Formula & Space group & measured & Theory & Average volume per atom [A^3/atom] \\
\hline
ZnIn2SnN4 & I-42m & - & r²SCAN & 15 \\
Mg₂Ir₂Ge & C2/c, No. 15 & - & r²SCAN & 18 \\
NaMnCl3 & R-3 & volume = 23.36 Å³/atom (diffraction) & r2SCAN+U & 23 \\
MgOsO4 & Cmmm & - & r²SCAN & 11 \\